DFT results

compound; space group; case; theory; remark; result; lab value
Ni3CuAl4; P4/mmm; -1.5% uniaxial strain along [001]; EAM (force field); -; "strain energy 0.063 meV atom⁻¹; σ_uniaxial (tensile > 0) -0.179 GPa"; -
cubic SnAgNi2; Fm-3m; -; PBE; -; "density of states at the Fermi level 0.581 states/eV per atom; average Fermi velocity 6.088 10⁵ m/s"; -
Al2PAs; Ima2; -; r2SCAN; -; "D_calc 3.061 g/cc; average nearest-neighbour interatomic distance 2.397 Å; unit-cell edge length a 7.887 Å; length of lattice vector b 7.888 Å; unit cell dimension c 11.15 Å"; -
trigonal ordered Ge0.25Si0.75; P3m1; (0001) biaxial strain, ε = +2.4%; PBE; -; "hole effective mass (harmonic mean over directions) 0.167 m_e; strain energy 14.97 meV atom⁻¹; average in-plane stress (σxx + σyy)/2 (tensile > 0) 4.504 GPa"; -
FeCo2NiB4; Pm; -; PET-OMat-S (machine-learned potential); -; "VRH shear modulus G 128.4 GPa; Young's modulus (Voigt–Reuss–Hill average) 334.6 GPa"; -
trigonal InVCSn; P3m1; -; PBE; -; "density of states N(E) averaged over approximately EF ± 0.2 eV 0.700 states/eV per atom; average Fermi velocity 2.804 10⁵ m/s; spin polarization ratio near the Fermi energy 38.48 %; largest atomic spin magnetic moment 0.673 μ_B"; -
orthorhombic Sr8Rb2Si3S5; Fmm2; -; RPBE; doubtful; density of states N(E) averaged over approximately EF ± 0.4 eV 0.476 states/eV per atom; -
half-Heusler BiNiGd; -; -; PBEsol; -; "VRH shear modulus G 52.07 GPa; Young's modulus (Voigt–Reuss–Hill average) 130.5 GPa; single-crystal elastic constant C11 183.3 GPa; single-crystal elastic constant C12 40.58 GPa; single-crystal elastic constant C44 42.07 GPa; largest atomic spin magnetic moment 6.806 μ_B"; -
trigonal TiWS2Se2; P3m1; under 1.5 GPa; GFN1-xTB (tight binding); -; density of states N(E) averaged over approximately EF ± 0.2 eV 0.565 states/eV per atom; -
half-Heusler CoTiAs; F-43m; under 5 GPa; PET-OMat-S (machine-learned potential); without LO-TO splitting; highest optical phonon frequency at Γ 292 cm^-1; -
tetragonal ordered Sn0.5Si0.5O2; I-4; keeping the GeSiO4 lattice; PBE; doubtful; hole effective mass (harmonic mean over directions) 3.335 m_e; -
rhombohedral ordered Sn0.75Si0.25O2; R-3; -; rigid-ion Morse (force field); -; "single-crystal elastic constant C44 100.6 GPa; polycrystalline Poisson's ratio ν (Hill average) 0.304; vL (polycrystal) 7.594 km s⁻¹; transverse sound velocity vt of the polycrystalline aggregate 4.027 km s⁻¹; θD from the mean sound velocity 616.2 K"; -
CsCl-type NiMn; -; -; PBE; not the ground state; "density of states N(E) averaged over approximately EF ± 0.4 eV 0.868 states/eV per atom; largest atomic spin magnetic moment 3.312 μ_B"; -
orthorhombic CuRh3; Pmmm; -; AM05; -; volume 13.0 Å³/atom; -
rhombohedral Sb2Te3; R-3m; under biaxial strain of -4.5% in the (0001) plane, other dimensions fixed; HSE06; -; calculated energy band gap 0.00 eV; unstrained Sb2Te3 (tetradymite, R-3m): band gap 0.3 eV (298 K)
hexagonal Cu3PAs; P-6m2; -; PBE+D3; -; heat of formation 0.22 eV/atom; -
Ta4VC5; C2/m; -; MACE-MPA-0 (machine-learned potential); without LO-TO splitting; highest optical phonon frequency at Γ 683 cm^-1; -
monoclinic ordered Ni2Ge0.25Si0.75; Pm; ε_[001] = -3.6%, uniaxial; PBE; -; "largest Ni–ligand distance in the first coordination shell 2.967 Å; average Poisson strain 1.614 %"; -
monoclinic TiZrHfN3; C2/m; -; TPSS; doubtful: it includes the strain energy of another functional's geometry; heat of formation -1.75 eV/atom; -
hexagonal ordered Nb0.5Ta0.5N; P-6m2; under biaxial strain of -1.5% in the (0001) plane, other dimensions fixed; PBEsol; -; density of states N(E) averaged over approximately EF ± 0.4 eV 0.180 states/eV per atom; -
monoclinic ordered Hg0.5Zn0.5Se0.75Te0.25; Pm; -; Stillinger-Weber (force field); -; volume 26.8 Å³/atom; -
Sc5Ga2N7; R-3m; -; WC; -; calculated lowest direct band-gap energy E_dir 1.297 eV; -
WMoN3F3; Cm; +2.4% biaxial strain in the (100) plane, other dimensions held; PBEsol; -; "average nearest-neighbour interatomic distance 1.860 Å; smallest first-neighbour distance of nitrogen 1.696 Å; largest N–ligand distance in the first coordination shell 1.858 Å"; -
33R-SiC; -; -; PBEsol; -; calculated lowest direct band-gap energy E_dir 2.997 eV; SiC (3C, F-43m): smallest direct gap 6.0 eV (298 K)
BN; -; sheet, +2.4% biaxial strain in its plane; GFN1-xTB (tight binding); -; min. optical phonon freq. at Γ (imag. as negative) 712.0 cm^-1; -
Ni2MnHg; Fm-3m; -; PET-OMat-S (machine-learned potential); -; heat of formation 0.11 eV/atom; -
trigonal Mg2BaP2; P-3m1; (10-10) biaxial strain, ε = +2.4%; AM05; -; calculated energy band gap 1.00 eV; -
rhombohedral PbCaC2O6; R-3; -; MACE-MPA-0 (machine-learned potential); -; "VRH shear modulus G 23.54 GPa; Young's modulus (Voigt–Reuss–Hill average) 63.00 GPa; single-crystal elastic constant C11 131.4 GPa; single-crystal elastic constant C12 60.01 GPa; single-crystal elastic constant C13 51.64 GPa; single-crystal elastic constant C33 58.89 GPa"; -
W; Im-3m; -; PBEsol; -; volume 15.7 Å³/atom; volume 15.85 Å³/atom (diffraction)
tetragonal ordered Hf0.5Zr0.5O2; P-4m2; -; PBEsol; -; calculated energy band gap 4.22 eV; -
hexagonal La2SSe2; P-6m2; (10-10) biaxial strain, ε = -2.4%; GW (G0W0 from PBE); -; calculated lowest direct band-gap energy E_dir 2.463 eV; -
tetragonal MgNaSb; P4/nmm; -; PET-MAD-S 1.6 (machine-learned potential); -; volume 27.2 Å³/atom; volume 27.57 Å³/atom (diffraction)